First-principles data

[PBEsol] Rb3AlF6 (I4/mmm): formation energy per atom = -3.1 eV atom⁻¹
[PBEsol] FeGa (Pm3̄m): formation energy per atom = -0.1 eV atom⁻¹
[r²SCAN] Cr₅Ir (P4/mmm), biaxially strained by +3% in the (001) plane (remark: doubtful): electronic density of states near the Fermi level (within about 0.2 eV) = 0.602 states/eV per atom, spin polarisation near the Fermi level = 63.21 %, max. atomic spin moment ms = 2.120 μ_B
[rev-vdW-DF2] Ni₂Ga₂S₅ (P6₃/mmc): formation energy per atom = -0.6 eV atom⁻¹
[r²SCAN] NbNi₂ (P6₃/mmc), biaxially strained by -3% in the (0001) plane: calculated bandgap = 0.0 eV
[AM05] Pt₂NiZn (I4/mmm), NSP calculation (remark: doubtful: it includes the strain energy of another functional's geometry): energy with respect to the ferromagnetically initialized state = 18.10 meV per Ni atom
[PBEsol] Ca₄NiAg₃ (Pmm2): cell volume per atom = 25 A^3/atom
[SOGGA] ordered In₀.₂₅Ga₀.₇₅As₀.₇₅Sb₀.₂₅ (P3m1): calculated bandgap = 0.0 eV
[HSE06+D3(BJ)] Y₂GeCl₂ (R3̄m): calculated bandgap = 0.5 eV
[r²SCAN] K₄HgP₂ (R3̄m): a-axis length = 5.654 Å, length of lattice vector c = 27.13 Å, calculated density = 2.778 g/cm^3, mean nearest-neighbour (NN) spacing = 2.913 Å, minimum first-shell coordination distance d_min of P = 2.395 Å, longest P bond length in the first coordination shell = 2.395 Å; vs measured: a = 5.671 Å (single crystal, single-crystal X-ray diffraction)
[PET-OMAD-S (machine-learned potential)] Ru2P2SeS (P-1), P-1 order with 36% unlike pairs: cell volume per atom = 15 A^3/atom
[HSE06] Y₄Ir₃Au (P4/mmm), at 1.5 GPa: calculated bandgap = 0.0 eV
[MACE-MPA-0 (machine-learned potential)] Sr₂In₂Bi (Cmmm) (remark: doubtful: it relaxed to a cell whose proportions differ from the given one's by over 8%; without LO-TO splitting): maximum zone-center phonon frequency (no LO-TO splitting) = 147 1/cm
[PBEsol+SOC] ZnFeO₂ (Pmmm): magnetic moment per atom = 0.0 μ_B/atom
[MACE-MPA-0 (machine-learned potential)] CoCuAl₂ (Imm2): Hill-averaged shear modulus GH = 65.83 GPa, aggregate Young's modulus Y (VRH) = 168.6 GPa, ν (Hill average) = 0.280, aggregate compressional wave velocity VP = 6.126 km s⁻¹, vt (polycrystal) = 3.385 km s⁻¹, Debye temperature ΘD from the average sound velocity = 480.7 K
[PET-OMat-S (machine-learned potential)] YAg₂Zn (C2/c): formation energy per atom = -0.3 eV atom⁻¹